First-principles data

[MVS] Al₅C₃N (P6₃mc), -1.5% isotropic strain within the (10-10) plane: theoretical smallest valence-to-conduction band gap at the same k-point = 1.891 eV
[DFT (PBEsol)] SrMg4S5 (C2/m): theoretical smallest valence-to-conduction band gap at the same k-point = 3.067 eV
[r2SCAN meta-GGA] GaAl6BN8 (F-43m), at 3 GPa: theoretical smallest valence-to-conduction band gap at the same k-point = 3.829 eV
[WC] wurtzite ZnO (P63mc), +1.6% biaxial strain in the (10-10) plane, other dimensions held: theoretical smallest valence-to-conduction band gap at the same k-point = 0.620 eV [measured: unstrained ZnO (P63mc): band gap 3.2 eV (bulk)]
[B1WC] spinel zinc gallate: theoretical smallest valence-to-conduction band gap at the same k-point = 4.290 eV
[HSE06 hybrid DFT] CsNa₂SbSeS₃ (Cm): theoretical smallest valence-to-conduction band gap at the same k-point = 3.239 eV
[DD-RSH-CAM] MgIn₂GeN₄ (I-42m): theoretical smallest valence-to-conduction band gap at the same k-point = 2.064 eV
[HSE06 hybrid DFT] NaLi₃Cl₂I₂ (C2): theoretical smallest valence-to-conduction band gap at the same k-point = 5.247 eV
[HSE06 hybrid DFT] ordered Si₀.₅Sn₀.₂₅Ge₀.₂₅ (Cc), uniaxial [001] strain of -1%: theoretical smallest valence-to-conduction band gap at the same k-point = 0.996 eV, strain energy E_s = 0.991 meV/atom, uniaxial stress σ (positive in tension) = -1.325 GPa
[SCAN+rVV10] CuPt-type In₀.₅Al₀.₅P, (0001) in-plane biaxial strain of -3%, no out-of-plane cell relaxation: theoretical smallest valence-to-conduction band gap at the same k-point = 2.246 eV [measured: In0.5Al0.5P (zincblende random alloy, F-43m): smallest direct gap 2.6 eV (film, low-temperature optical absorption)]
[r2SCAN0] Ga₂AlP₃ (P3m1), +1% isotropic strain within the (0001) plane: theoretical smallest valence-to-conduction band gap at the same k-point = 3.517 eV
[r2SCAN meta-GGA] CdSiN₂ (I-42d), pressurized to 2 GPa: theoretical smallest valence-to-conduction band gap at the same k-point = 2.812 eV
[HSE06 hybrid DFT] ScGa₂AlN₄ (R-3m), at the lattice parameters of ScIn₂AlN₄: theoretical smallest valence-to-conduction band gap at the same k-point = 2.780 eV
[revTPSS] cobalt phosphosulfide (Pmn2₁) (remark: doubtful: the gap is so narrow that the bands may be crossed or inverted): theoretical smallest valence-to-conduction band gap at the same k-point = 0.906 eV
[HSE06 hybrid DFT] KLiSe6At2 (R3): theoretical smallest valence-to-conduction band gap at the same k-point = 1.716 eV
[HSE06 hybrid DFT] Mg₂AgGaTe₄ (I-42m), uniaxial [001] strain of +4.5%: theoretical smallest valence-to-conduction band gap at the same k-point = 2.060 eV, strain energy E_s = 5.638 meV/atom, uniaxial stress σ (positive in tension) = 1.319 GPa